thortveitite-type cadmium diarsenate / DFT-r2SCAN / V/N: 13.8 Å³/atom; vs measured: volume = 13.55 Å³/atom (293 K, diffraction)
La$_{3}$LuZn$_{3}$Ta$_{2}$O$_{14}$ (P321) / DFT-HSE06 / magnetization M: 0.00 μB/atom
NiV2O6 (P42/mnm) / r2SCAN+U / magnetization M: 0.00 μB/atom
LaBiO$_{3}$ (R3c) / DFT-HSE06 / V/N: 17.9 Å³/atom